Q: What does DFT-LDA give for YInSTe (space group #160)?
A: The volume is 28 Å³/atom.

Task: estimate the PET-OMat-S (machine-learned potential) result for Mn$_2$ReFeB$_4$ (space group #6).
Answer: volume 9 Å³/atom

Q: What does PET-OMat-S (machine-learned potential) give for ZrAl (space group #62)?
A: The volume is 19 Å³/atom.

Task: estimate the DFT (PBEsol) result for TaW$_4$ (space group #166) (-1% (11$\bar{2}$0) biaxial strain).
Answer: volume 16 Å³/atom

Q: What does r2SCAN+D3(BJ) give for SnO$_2$ (space group #137)?
A: The volume is 11 Å³/atom.
Experimentally, SnO2 (P42/mnm) has a volume of 11.92 Å³/atom (diffraction).

Task: estimate the DFT (PBEsol) result for ordered KNaS$_{0.5}$Se$_{0.5}$ (space group #99).
Answer: volume 27 Å³/atom

Task: estimate the DFT (PBEsol) result for CaBiO$_2$I (space group #107).
Answer: volume 21 Å³/atom

Q: What does MACE-MPA-0 (machine-learned potential) give for Pt5Ge (space group C2/m)?
A: The volume is 16 Å³/atom.

Task: estimate the PET-OMAD-S (machine-learned potential) result for B-Ta2O5 (space group C2/c) (at 6 GPa).
Answer: volume 11 Å³/atom
Experimentally, Ta2O5 (Pmmm) at ambient pressure has a volume of 12.73 Å³/atom (diffraction).

Task: estimate the DFT (PBEsol) result for YAgZn$_2$ (space group #225).
Answer: volume 18 Å³/atom

Q: What does MACE-MPA-0 (machine-learned potential) give for CoSn2 (space group Fm-3m) (+1% biaxial strain in the (001) plane)?
A: The volume is 20 Å³/atom.
When unstrained CoSn2 (I4/mcm) is measured, the volume is 18.42 Å³/atom (diffraction).

Q: What does DFT-LDA give for Cu$_2$TeCl$_6$ (space group #148)?
A: The volume is 22 Å³/atom.

Task: estimate the DFT (PBEsol) result for BaRhSnGe$_2$ (space group #107).
Answer: volume 22 Å³/atom

Q: What does HSE06 hybrid DFT give for InGaSb (space group P63/mmc)?
A: The volume is 24 Å³/atom.

Q: What does DFT-LDA give for Na$_2$HgBr$_3$Cl (space group #38)?
A: The volume is 27 Å³/atom.

Q: What does r2SCAN meta-GGA give for ordered In$_{0.25}$Ga$_{0.25}$Al$_{0.5}$Sb (space group #38)?
A: The volume is 31 Å³/atom.

Task: estimate the r2SCAN meta-GGA result for MgYAu$_2$Cd$_2$ (space group #164) (+1% (0001) biaxial strain).
Answer: volume 21 Å³/atom

Task: estimate the r2SCAN meta-GGA result for TaIrSn (space group F-43m).
Answer: volume 20 Å³/atom

Task: estimate the DFT-LDA result for MgBi$_2$ (space group #98).
Answer: volume 31 Å³/atom

Q: What does rev-vdW-DF2 give for ordered Cs$_{0.25}$Rb$_{0.75}$Sr$_{0.5}$Ca$_{0.5}$As (space group #42)?
A: The volume is 38 Å³/atom.

Task: estimate the r2SCAN meta-GGA result for NaAl2S3I (space group Cm) (-0.75% biaxial strain in the (001) plane).
Answer: volume 26 Å³/atom

Task: estimate the HSE06 hybrid DFT result for tetragonal NaGaTe2 (space group No. 122).
Answer: volume 34 Å³/atom

Task: estimate the EAM (force field) result for alpha-Ti (space group P63/mmc) (-1.2% biaxial strain in the (10-10) plane).
Answer: volume 17 Å³/atom
In experiments on unstrained Ti (P63/mmc), the volume is 17.66 Å³/atom (diffraction).

Task: estimate the r2SCAN meta-GGA result for Al$_7$P$_3$As$_4$ (space group #160).
Answer: volume 22 Å³/atom

Q: What does MACE-MPA-0 (machine-learned potential) give for ordered Ta$_{0.5}$Nb$_{0.5}$Mo$_4$ (space group #65) (+1% (001) biaxial strain)?
A: The volume is 16 Å³/atom.

Task: estimate the DFT (PBEsol) result for BaCo$_2$B$_2$ (space group #139).
Answer: volume 15 Å³/atom

Task: estimate the r2SCAN+rVV10 result for SnC2N2S2 (space group P-1).
Answer: volume 19 Å³/atom
Experiment gives it a volume of 19.85 Å³/atom (diffraction).

Task: estimate the DFT (PBEsol) result for W$_3$Al$_2$Si$_4$ (space group #5).
Answer: volume 14 Å³/atom

Task: estimate the rVV10 result for RhBr$_3$ (space group #12) (at p = 4 GPa).
Answer: volume 24 Å³/atom

Task: estimate the DFT (PBEsol) result for Ga$_7$N$_2$P$_2$As$_3$ (space group #160) (+0.75% (0001) biaxial strain).
Answer: volume 19 Å³/atom

Task: estimate the DFT (PBEsol) result for Na$_2$AgF$_3$ (space group #71).
Answer: volume 13 Å³/atom

Task: estimate the MACE-MPA-0 (machine-learned potential) result for Ni$_3$InN (space group #221).
Answer: volume 12 Å³/atom